DFT results

AlAsInP (Pmm2, orthorhombic) / PBEsol / volume 24.0 Å³ per atom
Ni2Ge (dinickel germanide) (P63/mmc, hexagonal) / MACE-MPA-0 (machine-learned potential) / volume 11.9 Å³ per atom
RuTiAl2 (Fm-3m) / MACE-MPA-0 (machine-learned potential) / volume 14.7 Å³ per atom
rock-salt hafnium mononitride / PBE / volume 11.8 Å³ per atom [experimental value: volume = 11.53 Å³/atom (diffraction)]
N4Si2Zr (Cc, monoclinic) / PBEsol / volume 10.7 Å³ per atom
GeSSe (P3m1, trigonal) / PBE+D3(BJ) / volume 20.8 Å³ per atom
Cd2Hf (P63/mmc, hexagonal) / SevenNet-l3i5 (machine-learned potential) / volume 21.5 Å³ per atom
InBi (indium monobismuthide) (F-43m, cubic), under biaxial strain of -0.8% in the (110) plane / optB88-vdW / volume 40.5 Å³ per atom [experimental value: unstrained InBi (P4/nmm): volume = 29.88 Å³/atom (diffraction)]
W2C (tungsten semicarbide) (Pbcn, orthorhombic) / r2SCAN / volume 12.4 Å³ per atom
In3AlP4 (P-43m) / PBE / volume 25.0 Å³ per atom
calcium acetylide-III (C2/m, monoclinic) / LDA / volume 15.0 Å³ per atom [experimental value: CaC2 (P-1): volume = 16.32 Å³/atom (diffraction)]
ClNOs2P2 (Pc, monoclinic), -1.5% uniaxial strain parallel to [010] / SevenNet-l3i5 (machine-learned potential) / volume 14.5 Å³ per atom